* InPdZrLi [F-43m, cubic], at the lattice parameters of LiTiPdIn: HSE computed smallest direct gap 1.625 eV
* RuCs2Br5Cl [I4mm, tetragonal]: r²SCAN density 4.302 g/cm³, mean distance to the nearest neighbour 2.749 Å, lattice constant a 7.692 Å, lattice constant c 10.46 Å, mean distance from Br to its nearest neighbour 2.510 Å, mean distance from Cl to its nearest neighbour 2.321 Å
* Ga2S5 [C2/m, monoclinic]: rVV10 formation energy -0.47 eV per atom
* ReWTa2P4 [P-6m2, hexagonal]: GGA-PBEsol lowest optical phonon at the zone centre (negative if imaginary) 98.36 cm⁻¹, resistivity from phonons at 300 K (in the basal plane) 22.66 μΩ cm, resistivity from phonons at 300 K (along c) 29.40 μΩ cm, electron-phonon coupling constant λ 0.328, electrons' mean free path at 300 K 6.839 nm
* monocalcium aluminate [P21/m, monoclinic]: r²SCAN lowest optical phonon at the zone centre (negative if imaginary) 157.1 cm⁻¹
* NbTa2 [P4/nmm, tetragonal]: LDA formation energy 0.00 eV per atom
* α-magnesium sulfate: GGA-PBEsol bulk modulus 73 GPa [experiment: bulk modulus = 64.11 GPa (neutron powder diffraction to 6.4 GPa at room temperature)]
* BiPdBaO6 [P312, trigonal]: r²SCAN+rVV10 volume 16.1 Å³ per atom
* Hf3Se2 [I4/mmm, tetragonal], at the lattice parameters of Hf3Te2: rVV10 density of states within about 0.2 eV of the Fermi level 0.384 states/eV per atom
* PbSn3S3Se [Cm, monoclinic]: GGA-PBEsol formation energy -0.48 eV per atom
* Pt3HfS3Se5 [Pm, monoclinic]: PET-OMAD-S+D3(BJ) (machine-learned potential) (remark: doubtful: it relaxed to a cell whose proportions differ from the given one's by over 8%) volume 19.0 Å³ per atom
* RuTa3 [Immm, orthorhombic]: SCAN+rVV10 density of states within about 0.2 eV of the Fermi level 0.505 states/eV per atom, mean Fermi velocity 5.508 10⁵ m/s